Calculated properties

HSE06+D3 gives K₂ZrO₃ (potassium zirconate) (Cmc2₁) a highest zone-centre vibrational wavenumber from HSE06, excluding the LO shift of 757 cm^-1, a HSE06 IR intensity ratio I_max/ΣI of 40 %, an IR intensity of the strongest mode (HSE06) of 1360 km/mol per formula unit, a volume-normalized sum of all IR mode intensities calculated with HSE06 of 32.75 km/mol per Å³ and a position of the strongest IR peak (HSE06) of 383 cm^-1.
r2SCAN+U predicts that Ba₃Cr₂O₈ (barium chromate(V)) (C2/c) has a calculated minimum direct energy gap of 0.61 eV.
HSE06 predicts that In3AlGeSiAs4 (Pmn21) has a calculated bandgap of 1.08 eV.
r²SCAN gives the Cu₁₂Si₃S₈ (331) surface (Fm3̄m) (remark: perhaps lowered by a distortion) a surface energy per unit area of 0.36 J/m2.
r2SCAN+rVV10 predicts that Tl₂PdAs₄Se₈ (Cm) has a total magnetic moment per atom of 0.00 μ_B/atom.
r²SCAN predicts that the (331) surface of SbP (antimony phosphide) (Fm3̄m) (remark: perhaps lowered by a distortion) has a surface energy per unit area of 0.28 J/m2.
r²SCAN predicts that epsilon-Hf₃N₂ has a calculated bandgap of 0.00 eV.
In experiments on Bi2O2(TeO3) (Aem2), the band gap is 3.21 eV. HSE06 predicts that Bi2O2(TeO3) (Aem2) has a calculated bandgap of 3.14 eV.
r²SCAN gives MgHf2CoNi2Sb3 (Pnma) a total magnetic moment per atom of 0.00 μ_B/atom.
PBEsol predicts that Y₂ZnAs₄ (P4̄m2) has a density of 6.21 g/cm3, an energy relative to the most stable decomposition products of 31 meV atom⁻¹ and a DOS(EF) of 0.26 per eV per atom.
r2SCAN+rVV10 predicts that Zn₃GeAs₂Se₂ (P4̄m2) (temperature: 300) has a r2SCAN BTE lattice thermal conductivity along c at 300 K of 11.94 W/mK.
r²SCAN gives RhO2 (P42/mnm) a bulk elastic modulus of 256 GPa.